r2SCAN run on silver thallium zirconium sulfide (Ag₃TlZrS₄) in P4̄3m finished: single-crystal elastic constant C44 = 1.15 GPa, Hill-averaged Poisson ratio = 0.439, longitudinal acoustic velocity (polycrystalline average) = 2.911 km/s, aggregate shear-wave velocity V_S = 0.963 km/s, elastic Debye temperature θ_D = 108.2 K
r2SCAN run on beta′-MoO₃ in P2₁/c, pressure: 4.5 GPa finished: longest Mo bond length in the first coordination shell = 2.178 Å, ΔV/V = -9.593 %
PBEsol+DMFT run on intermetallic PdPt₄ in C2/m finished: theoretical energy band gap = 0.00 eV
AM05 run on Al₂CoFeIr₂Ta₂ in P4̄m2 (remark: doubtful: it includes the strain energy of another functional's geometry) finished: E_form = -0.57 eV atom⁻¹
HSE12s run on sodium beryllium arsenide (NaBeAs) in P6₃/mmc, (101̄0) in-plane biaxial strain of +2% finished: theoretical direct band gap = 1.955 eV
PBEsol run on cesium magnesium germanide (Cs₂MgGe) in Cmcm finished: E_form = -0.09 eV atom⁻¹
SevenNet-l3i5 (machine-learned potential) run on tantalum molybdenum silicide (Ta₄MoSi₃) in I4/mcm finished: volume per atom = 15.8 Å³/atom
PET-OMat-S (machine-learned potential) run on molybdenum niobium nitride (Mo₄NbN₄) in I4/m finished: volume per atom = 10.9 Å³/atom
HSE06+D3 run on CSe₂ in Pbcn, pressure: 3 GPa finished: theoretical energy band gap = 2.10 eV
BEEF-vdW run on SrCo2O3 in Cmmm (remark: doubtful) finished: maximum site-projected spin moment = 1.280 μB
PET-MAD-S 1.6+D3(BJ) (machine-learned potential) run on CdS₄Sb₂ in R3̄m finished: E_form = -0.46 eV atom⁻¹
r2SCAN run on intermetallic Mn₅Fe₂Pt₃ in P4/mmm, same cell size and shape as Mn₅Fe₂Ni₃ finished: density of states N(E) averaged over approximately E_F ± 0.2 eV = 0.491 states/eV per atom, spin polarization ratio near the Fermi energy = 62.06 %, maximum site-projected spin moment = 3.854 μB
LDA run on CdI2-type S₂Si in P3̄m1, pressure: 4 GPa finished: volume per atom = 16.0 Å³/atom [measured: S2Si (I-42d) at ambient pressure: volume = 21.34 Å³/atom (diffraction)]
AM05 run on cadmium hafnium fluoride (CdHfF₆) in P4/mmm, P4/mmm configuration, 67% heteroatomic pairs (remark: doubtful: it includes the strain energy of another functional's geometry) finished: relative energy vs. Fm3̄m ordering = 54.17 meV per atom
r2SCAN+rVV10 run on barium gold zinc germanide (BaAuZn₂Ge) in I4mm (remark: doubtful: it includes the strain energy of another functional's geometry) finished: E_form = -0.51 eV atom⁻¹
HSE06 run on tin indium telluride (Sn₂In₂Te₅) in P3m1, P3m1 configuration, 21% heteroatomic pairs finished: theoretical energy band gap = 0.00 eV